Computed values

chalcopyrite ZnSnP2 in I-42d / r²SCAN / BTE-calculated LTC along the a axis at 300 K using r2SCAN 37.85 W/mK / BTE-calculated b-direction phonon thermal conductivity κ_ph at 300 K in r2SCAN 37.85 W/mK / r2SCAN BTE lattice thermal conductivity along c at 300 K 38.68 W/mK / phonon mean free path at 50% cumulative lattice thermal conductivity at 300 K (BTE, r2SCAN) 404.9 nm / isotopically pure average lattice thermal conductivity at 300 K (r2SCAN, BTE) 43.50 W/mK / τ_4ph⁻¹/τ_tot⁻¹ for heat-carrying modes (r2SCAN-BTE, T = 300 K) 14.5 % [experiment: thermal conductivity 4.2 W/(m K) (polycrystal, 300 K, flash thermal diffusivity)]
LaIrSi in No. 198 / r²SCAN / net magnetization 0.00 Bohr magnetons per atom
CdP₄O₁₁ in No. 2 / r²SCAN+rVV10 / volume per atom 13.1 Å³ per atom
Cd₃MnTe₄ in No. 121 / HSE06 / computed direct band gap 1.89 eV / computed E_g (with SOC) 1.72 eV
Ba₂AuInO₄ in No. 123 / r²SCAN / net magnetization 0.00 Bohr magnetons per atom
LiBe₂GaSe₄ in No. 121 / r²SCAN+rVV10 / formation energy from the elements -0.95 eV atom⁻¹
(110)-oriented full-Heusler Co₂MnSn surface / r²SCAN / surface energy σ 1.75 J/m2
CrB in Cmcm / r²SCAN / mass density 6.30 g/cm^3 / energy relative to competing phases 6 meV per atom / cohesive energy 5.24 eV atom⁻¹ / DOS at E_F 0.53 per eV per atom [experiment: density 6 g/cm³]
Y₂O₃ in No. 167 / r²SCAN / elastic shear modulus 67 GPa / Young's modulus 174 GPa [experiment: Y2O3 (Ia-3): shear modulus 69.6 GPa (ceramic, 298 K, extrapolated to zero porosity); Y2O3 (bixbyite, Ia-3): Young's modulus 175 GPa]
calcite LuBO₃ in No. 167, temperature: 100 / r²SCAN / r2SCAN BTE lattice thermal conductivity along c at 100 K 38.86 W/mK
AgZn2AlO4 in I-42m / r²SCAN / volume per atom 12.1 Å³ per atom
ScSBr in Pmmn / r²SCAN+rVV10 / phonon mean free path at 50% cumulative lattice thermal conductivity at 300 K (BTE, r2SCAN) 13.7 nm / τ_4ph⁻¹/τ_tot⁻¹ for heat-carrying modes (r2SCAN-BTE, T = 300 K) 13.6 %